Simulation summary

compound, space group, case, theory, remark, result, expt.
CdZnAlGa₃O₈, "Cm, monoclinic", -, MACE-MPA-0 (machine-learned potential), -, average volume per atom 11 Å³/atom, -
(100) CrB-type strontium monosilicide surface, -, 4.8 Å thin film, PBE+D3(BJ), -, WF 2.6 eV, -
(100) orthorhombic magnesium silicon nitride surface, -, 8.0 Å thin film, PW91, -, CBM depth below vacuum 2.7 eV, -
NbWS₂Se₂, "P-6m2, hexagonal", "antimony substituting for sulfur (SbS), on 1 of 8 sublattice sites", PBE+D3(BJ), -, N(E) within ~0.4 eV of EF 0.405 states/eV per atom, -
Ga₅As₄Sb, "Cm, monoclinic", -, PET-MAD-S 1.6 (machine-learned potential), -, heat of formation -0.4 eV atom⁻¹, -
Bi₂Br₃I₃, -, two-dimensional (2D) nanosheet, LAK, doubtful, CBM depth below vacuum 3.9 eV, -
AlVC₂, "R3m, rhombohedral", -, DFT (r2SCAN), -, harmonic average of the effective mass of holes over crystal directions 3.556 mₑ, -
GeSi₄C, "P3m1, trigonal", "neutral silicon on the germanium site (SiGe), pure-element reservoirs, 24-atom supercell", DFT-PBEsol, -, energy of formation -0.2 eV, -
Co₃NiSi₄, "R3, rhombohedral", "neutral nickel vacancy (VNi), pure-element reservoirs, 32-atom supercell", DFT-PBE, doubtful: it includes the strain energy of another functional's geometry, energy of formation 1.1 eV, -
Si₂SeS₃, "C2, monoclinic", -, DFT-PBE, -, average volume per atom 24 Å³/atom, -
MoSi2-type Hf2Cu, I4/mmm, -, DFT-PBE, -, average volume per atom 19 Å³/atom, volume = 18.64 Å³/atom (diffraction)
manganese ditelluride, -, "film with its surfaces parallel to the (001) planes, around 8 Å in thickness", DFT (LDA), -, N(E) within ~0.2 eV of EF 0.417 states/eV per atom; spin polarization around the Fermi energy 67.90 %; maximum spin magnetic moment on a single atom 3.764 Bohr magnetons, -
(11-20) aluminum monoxycarbide surface, "P-6m2, hexagonal", 8.6 Å thin film, rSCAN, doubtful: it includes the strain energy of another functional's geometry, surface energy per unit area 1.4 J/m2, -
(100) trisodium vanadate surface, "I-42m, tetragonal", 7.5 Å thin film, DFT (LDA), doubtful: it includes the strain energy of another functional's geometry, surface energy per unit area 1.0 J/m2, -
LuBa₂Cu₃O₆, "P4/mmm, tetragonal", -, DFT-PBEsol, -, N(E) within ~0.4 eV of EF 0.380 states/eV per atom, -
Sb2Te3, R-3m, "sheet, 1 layer", RPBE+D3, -, ionization energy 4.8 eV, -